## fluorite-type SrCl2 in Fm-3m, +2% biaxial strain parallel to (001), zero out-of-plane strain
PBE results
static permittivity: 9.8
observed: unstrained SrCl2 (Fm-3m): static permittivity 9.19 (298 K)

## rutile MgF2, -1.2% equibiaxial strain in (001)
r²SCAN+D3(BJ) results
static permittivity: 5.1
observed: unstrained MgF2 (P42/mnm): static permittivity 5.5

## rock salt AgCl
PBEsol results
static permittivity: 12.2
observed: static permittivity 12.3 (rock salt (B1), at 1 MHz)

## Na2PdC2 in P-3m1
PBEsol results
remark: doubtful
static permittivity: 12.3

## PbSiN2 in R3m
PBE+D3(BJ) results
static permittivity: 12.5

## CaAl2Si2-type BaMg2As2
PBE results
static permittivity: 16.8

## wurtzite ZnS in P63mc
PBE results
static permittivity: 9.2
observed: ZnS (phase not stated): static permittivity 8.7 (polycrystal, static (0 Hz))

## w-BN, uniaxially strained by -1.5% along [11-20]
PBEsol results
static permittivity: 6.8
observed: unstrained BN (cubic): static permittivity 7.1 (polycrystal, 298 K, hot-pressed compact of crystallites, infrared reflectivity oscillator analysis)

## AlAs in F-43m, on the lattice of AlP
r2SCAN results
static permittivity: 9.5
observed: unstrained AlAs (zincblende, F-43m): static permittivity 10.1 (300 K)

## Mg2CdZnO4 in Pm, -0.8% biaxial strain in the (001) plane
PBEsol results
remark: doubtful
static permittivity: 8.1

## t-HfO2, -1.6% equibiaxial strain in (001)
PBEsol results
static permittivity: 39.9
observed: unstrained HfO2 (phase not stated): static permittivity 25 (298 K)

## NiAs-type BaO
PBEsol results
static permittivity: 26.3
observed: BaO (rocksalt, Fm-3m): static permittivity 34

## ordered Cs0.5Na0.5F in R-3m, +0.5% equibiaxial strain in (0001)
PBE results
static permittivity: 12.1

## sinoite (Si2N2O), +1% equibiaxial strain in (100)
PBEsol results
static permittivity: 6.3
observed: unstrained Si2N2O (orthorhombic, Cmc21): static permittivity 6.1 (ceramic, sintered with Li2O additive)

## chalcopyrite CuAlSe2, +3% biaxial strain parallel to (001), zero out-of-plane strain
PBEsol results
remark: doubtful
static permittivity: 11.0
observed: unstrained CuAlSe2 (I-42d): static permittivity 8.28 (in the basal plane, polarised infrared reflectivity)

## ordered AlP0.25As0.75 in Pmm2
PBEsol results
remark: doubtful
static permittivity: 11.3